Calculated properties

r²SCAN gives Ta₂Ti₄CN₂ (C2) a resistivity ρ at 300 K of 91.4 micro-ohm cm.
GGA-PBEsol gives V₂CGe (R3m) a resistivity ρ at 300 K of 21.0 micro-ohm cm. Experiment gives V2CGe (P63/mmc) a resistivity of 21 μΩ cm (295 K).
r²SCAN gives SrRuP (P4/nmm) a resistivity ρ at 300 K of 33.4 micro-ohm cm.
GGA-PBEsol predicts that Y₂CuPt (Fm3̄m) has a resistivity ρ at 300 K of 20.6 micro-ohm cm.
GGA-PBEsol predicts that La₂AlSi₂ (Immm) has a resistivity ρ at 300 K of 60.6 micro-ohm cm.
GGA-PBEsol predicts that TaAl2Cu (P4/mmm) has a resistivity ρ at 300 K of 7.7 micro-ohm cm.
GGA-PBEsol predicts that Hf₂PdN (P6₃/mmc) has a resistivity ρ at 300 K of 39.3 micro-ohm cm.
r²SCAN predicts that Hf₂TiCN₂ (I4/mmm) has a resistivity ρ at 300 K of 14.7 micro-ohm cm.